formula & space group & system & functional & average volume per atom [A^3/atom] & experimental value \\
\hline
AuZn$_3$ & I4/mmm & - & BEEF-vdW & 16.0 & AuZn3 (Pm-3n): volume = 15.43 Å³/atom (diffraction) \\
ordered KAl$_{0.5}$In$_{0.5}$Sb & P2/m & (2,2) superlattice & hybrid DFT (HSE06) & 34.9 & - \\
orthorhombic MnCoGe & - & - & MACE-MPA-0 (machine-learned potential) & 13.2 & - \\
TaRhCu & I4mm & - & DFT (r2SCAN) & 14.6 & - \\
ZrPdPtSi$_2$ & I$\bar{4}$m2 & - & DFT (LDA) & 15.4 & - \\
silicon carbide & Cmmm & - & DFT (r2SCAN) & 14.5 & SiC (R3m): volume = 10.33 Å³/atom (diffraction) \\
zinc thiogallate & P$\bar{4}$2m & - & PET-OMAD-S (machine-learned potential) & 20.2 & - \\
LaAg$_2$AlIn & P4/mmm & (2,2) superlattice & DFT-PBEsol & 22.4 & - \\
Cu$_4$TiGeSe$_6$ & Cm & - & PET-MAD-S 1.6 (machine-learned potential) & 21.6 & - \\
PdRhAl4 & P4/nmm & 2 + 2 superlattice & MACE-MPA-0 (machine-learned potential) & 17.1 & - \\
V$_2$InC & P6$_3$/mmc & - & PET-MAD-S 1.6 (machine-learned potential) & 13.3 & - \\
ordered MgZr$_{0.5}$Ti$_{0.5}$O$_3$ & R3 & (1,1) superlattice & DFT (r2SCAN) & 10.8 & - \\
ZnPbBi$_2$ & P4/mmm & - & DFT-PBEsol & 26.7 & - \\
Ca2Sn4Se3S3 & P2/m & 1 + 1 superlattice & hybrid DFT (HSE06) & 25.9 & - \\
FeCoNi2 & P4/mmm & - & GAM & 11.3 & - \\
lead diselenide & I4/mcm & - & PET-MAD-S 1.6 (machine-learned potential) & 27.4 & - \\